Calculated properties

AlVO4 (F-43m) was studied in DFT (PBEsol) (remark: without LO-TO splitting), where its highest Γ-point phonon frequency equals 1039 cm-1. Within DFT (r2SCAN), rhombohedral ordered GaP₀.₅Sb₀.₅ (#160) (+2.4% [0001] uniaxial strain) is found to have a volume per atom of 24.8 A^3/atom. tetragonal silver aluminum diselenide (AgAlSe₂) (#115) (+1.2% equibiaxial strain in (001)) was studied in PBEsol+D3(BJ), where its volume per atom equals 23.5 A^3/atom. In the lab, unstrained AgAlSe2 (I-42d) shows a volume of 23.83 Å³/atom (diffraction). Within DFT (PBEsol), WPt5 (R32) is found to have a bulk modulus B0 of 308 GPa. Within LDA (VWN), tetragonal Al₂Ru₃Mo (#123) is found to have a density of states within about 0.2 eV of the Fermi energy of 0.658 states/eV per atom. Within MACE-MPA-0 (machine-learned potential), monoclinic MoNb (#12) (remark: without LO-TO splitting) is found to have a highest Γ-point phonon frequency of 233 cm-1. Within DFT (r2SCAN), In2GaAl2N5 (I-4m2) is found to have a hole effective mass mh* harmonically averaged over directions of 0.410 m0, a Hill shear modulus of 87.99 GPa, a Young's modulus (Voigt–Reuss–Hill average) of 226.4 GPa, a stiffness matrix element C11 of 325.3 GPa and a stiffness matrix element C12 of 61.22 GPa. Within PET-OMAD-S (machine-learned potential), orthorhombic NbTiGe₄ (#22) is found to have a formation enthalpy of -0.49 eV atom⁻¹. Within hybrid DFT (HSE06), In3GaSb4 (P-4m2) is found to have a volume per atom of 33.5 A^3/atom. tetragonal AgKO (#129) was studied in hybrid DFT (HSE06), where its a equals 3.913 Å, its cell parameter along the c axis equals 6.811 Å, its theoretical density equals 5.190 g/cm3 and its avg. NN distance rNN equals 2.600 Å. Experiment gives AgKO (tetragonal, I-4) a density of 4.04 g/cm³ (X-ray density). Within M06-HF, tetragonal yttrium oxytelluride (Y₂O₂Te) (#139) is found to have a computed bandgap of 6.52 eV. Within HSEsol, tetragonal FeTa₅ (#123) is found to have a lowest optical phonon frequency at Γ (imaginary shown as negative) of 61.27 cm-1.